With r2SCAN, we obtain for triclinic Cs₂EuO₂ in No. 2 a mean atomic volume of 30.0 A^3/atom.

With r2SCAN, we obtain for orthorhombic CaCO₃ in No. 19 a mean atomic volume of 10.4 A^3/atom. Measurements on it find a volume of 12.11 Å³/atom (diffraction).